Calculated properties

r²SCAN gives sodium zinc tantalum oxide (Na<sub>2</sub>ZnTaO<sub>4</sub>) in P-6m2 a N(E) within ~0.2 eV of E<sub>F</sub> of 0.116 states/eV per atom. GGA-PBEsol gives MoRu<sub>4</sub> intermetallic in P-6m2 (+2% biaxial strain in the (0001) plane, other dimensions held) a N(E) within ~0.2 eV of E<sub>F</sub> of 0.977 states/eV per atom, a strain energy of 24.25 meV/atom and a half-trace of the in-plane stress tensor (compression negative) of 13.71 GPa. LDA predicts that FeAl intermetallic in Pm-3m (+2.4% biaxial strain in the (001) plane) has a N(E) within ~0.2 eV of E<sub>F</sub> of 1.062 states/eV per atom, a mean Fermi speed of 3.119 10⁵ m/s, a spin polarisation in the vicinity of the Fermi level of -75.38 %, a maximum site-projected spin moment of 0.774 μB, a strain energy of 11.82 meV/atom and a half-trace of the in-plane stress tensor (compression negative) of 6.433 GPa. As measured, unstrained FeAl (Pm-3m) has an ordered moment of 0 μB (for Fe). WC gives MoSe<sub>2</sub>TaTe<sub>2</sub> in P-6m2 (+3.6% biaxial strain in the (0001) plane) a N(E) within ~0.2 eV of E<sub>F</sub> of 0.595 states/eV per atom. SCAN gives lutetium scandium silicide (Lu<sub>2</sub>Sc<sub>2</sub>Si<sub>3</sub>) in P-6m2 a N(E) within ~0.2 eV of E<sub>F</sub> of 0.712 states/eV per atom. SCAN gives strontium titanium niobium oxide (Sr<sub>2</sub>TiNbO<sub>6</sub>) in P4/mmm a N(E) within ~0.2 eV of E<sub>F</sub> of 0.213 states/eV per atom. GGA-PBE gives NbIr<sub>3</sub> intermetallic in Pm-3m a N(E) within ~0.2 eV of E<sub>F</sub> of 0.399 states/eV per atom, a mean Fermi speed of 5.945 10⁵ m/s, a Voigt–Reuss–Hill shear modulus of 205.8 GPa, an E<sub>VRH</sub> of 507.1 GPa, a C<sub>11</sub> of 524.1 GPa and a C<sub>12</sub> of 210.3 GPa. WC predicts that AgAuCd<sub>2</sub>Bi<sub>2</sub> intermetallic in R3m (+1% biaxial strain in the (0001) plane, other dimensions held) has a N(E) within ~0.2 eV of E<sub>F</sub> of 0.370 states/eV per atom.